DFT results

[PBE] MgTe₂O₅ in #60: heat of formation = -1.47 eV per atom
[r²SCAN+U, with HSE06's ε∞] perovskite RbCoF₃: highest zone-center phonon frequency with LO-TO splitting = 476 1/cm
[rVV10] Heusler Co₂MnSi in #225: heat of formation = -0.38 eV per atom [experiment: formation enthalpy -169 kJ/mol, or -0.439 eV per atom (at 298 K, by direct synthesis calorimetry)]
[PBE0] defect chalcopyrite HgIn₂Te₄, r2SCAN+rVV10 optimized structure: computed lowest direct bandgap = 1.88 eV [experiment: band gap 0.86 eV]
[PET-MAD (a learned potential that was trained on r²SCAN), at its own relaxed structure and not DFT's] L12 TaRh₃ in #221: heat of formation = -0.65 eV per atom
[MS2] CsCl-type CsBr in #221: shear modulus of a randomly oriented polycrystal = 8.80 GPa, Young's modulus (isotropic average) = 22.0 GPa, effective isotropic Poisson ratio = 0.251, c11 = 30.0 GPa, c12 = 7.1 GPa, c13 = 7.1 GPa [experiment: shear modulus 8.8 GPa (cubic, 293 K, polycrystal average from single-crystal data), Young's modulus 22.39 GPa (CsCl structure, polycrystal, 298 K, Voigt-Reuss-Hill average of single-crystal constants, from single-crystal elastic constants), Poisson's ratio 0.266 (CsCl structure, 293 K, Hill average of single-crystal constants, ultrasonic pulse), C11 30.7 GPa, C12 8.07 GPa (CsCl type, single crystal, 298 K, adiabatic)]
[RPBE] zinc-blende BeTe: shear modulus of a randomly oriented polycrystal = 39.2 GPa, Young's modulus (isotropic average) = 94.2 GPa, effective isotropic Poisson ratio = 0.201, c11 = 91.8 GPa, c12 = 32.8 GPa, c13 = 32.8 GPa [experiment: BeTe (F-43m): C11 89 GPa (film, Raman frequencies of folded acoustic phonons)]
[r²SCAN+rVV10] CdCl2-type NiCl₂: spin moment at the Ni site = 1.59 μB [experiment: ordered moment 2.11 μB (for Ni)]
[PBEsol] layered perovskite Sr₂RuO₄ in #139: heat of formation = -2.19 eV per atom
[PBEsol] Nd₃Ga₃Ge₂O₁₀S₃ in #190: heat of formation = -2.17 eV per atom
[r²SCAN+rVV10] V₂AlC MAX phase in #194: shear modulus of a randomly oriented polycrystal = 140 GPa, Young's modulus (isotropic average) = 338 GPa, effective isotropic Poisson ratio = 0.203, c11 = 359 GPa, c12 = 90.8 GPa, c13 = 113 GPa [experiment: shear modulus 116 GPa, Young's modulus 277 GPa (polycrystal, sound velocity), Poisson's ratio 0.2 (211 MAX phase)]
[HSEsol] Cr3B4 in Immm (remark: in its own antiferromagnetic order): magnetic moment = 0.00 μB per atom
[PBE0] Th3P4-type Hf₃N₄: length of lattice vector a = 6.696 Å [experiment: a = 6.702 Å (powder)]
[r²SCAN, Reuss's bound at 300 K] B2 CoAl: compression modulus = 165 GPa [experiment: bulk modulus 162 GPa (CsCl type)]
[PBE] intermetallic TiFe in #221: heat of formation = -0.43 eV per atom [experiment: formation enthalpy -45 kJ/mol (at 298 K, by solution calorimetry)]
[BLYP] barium neodymium zinc oxide (BaNd₂ZnO₅) in #140 (remark: of the electrons alone, at long wavelengths): optical refractive index = 2.15, optical birefringence = 0.0169